Calculated properties

Calculations on Nb2SiC [No. 194] (ε_biax = +1% in the (0001) plane) with OFR2 yield a V/N of 13.9 Å³/atom.

Calculations on NaSnF2I [No. 11] with HSE06 yield a V/N of 23.7 Å³/atom.

Calculations on V2CSb [P63/mmc] (+3% biaxial strain in the (0001) plane) with PBEsol yield a V/N of 13.7 Å³/atom.

With r2SCAN, we obtain for ZnS [P3m1] (-2% biaxial strain in the (10-10) plane) a V/N of 19.1 Å³/atom. Experiment gives unstrained ZnS (8-layer polytype, P63mc) a volume of 19.71 Å³/atom (diffraction).

With SevenNet-0 (machine-learned potential), we obtain for Lu2AsO2 [No. 139] a V/N of 16.7 Å³/atom.

With r2SCAN, we obtain for HfTi3Se8 [No. 12] a V/N of 22.7 Å³/atom.

With r2SCAN, we obtain for Rh2Pd2SbAs [No. 99] (uniaxial [110] strain of +2%) a V/N of 16.7 Å³/atom.

With SevenNet-l3i5 (machine-learned potential), we obtain for Hf3ZrC2 [No. 6] (uniaxial [010] strain of -2%) a V/N of 17.0 Å³/atom.

Calculations on TiCo3Ni2 [No. 38] with r2SCAN (remark: doubtful) yield a V/N of 11.4 Å³/atom.

Calculations on Li2ReCl6 [No. 162] with rVV10 (remark: not the ground state) yield a V/N of 21.5 Å³/atom.

Calculations on Ag3P11 [Cm] with r2SCAN yield a V/N of 20.4 Å³/atom. As measured, it has a volume of 20.31 Å³/atom (diffraction).

With r²SCAN+D3(BJ)-ATM, we obtain for C20H14N2 [No. 2] (pressurized to 1 GPa) a V/N of 8.4 Å³/atom. Experiment gives C20H14N2 (P-1) at ambient pressure a volume of 9.28 Å³/atom (296 K, diffraction).

Calculations on NbMnAl [No. 194] with PBEsol yield a V/N of 14.6 Å³/atom.

Calculations on PuPd [No. 62] with PBEsol yield a V/N of 21.7 Å³/atom. As measured, PuPd (Pnma) has a volume of 23.62 Å³/atom (diffraction).

With EAM (force field), we obtain for Ti7Fe4Co2 [C2/m] (at 3 GPa) a V/N of 14.1 Å³/atom.

With PET-OMat-S (machine-learned potential), we obtain for niggliite (PtSn) (ε_biax = +2.25% in the (11-20) plane) a V/N of 21.1 Å³/atom. In experiments on unstrained PtSn (P63/mmc), the volume is 19.81 Å³/atom (diffraction).